yavapaiite (KFe(SO4)2): theory against experiment

Formation energy
- calculated, r2SCAN: -1.697 eV/atom
- calculated, PBE+U: -2.001 eV/atom
- calculated, r2SCAN+U: -1.792 eV/atom
- experiment: -2042 kJ/mol, or -1.764 eV/atom (formation enthalpy, powder, 298 K, high-temperature oxide melt drop solution calorimetry)